Simulation summary

We ran N12-SX on Cu2HgSnS4 (space group I-42m) (-3% biaxial strain in the (001) plane) and found that its calculated smallest valence-to-conduction band gap at the same k-point is 0.847 eV. As measured, unstrained Cu2HgSnS4 (I-42m) has an optical gap of 0.9 eV (at an unstated temperature).
When Cs4Mg2Cd2Sb3As (space group Fmm2) (at 1.5 GPa) is calculated with WC, the calculated smallest valence-to-conduction band gap at the same k-point is 0.450 eV.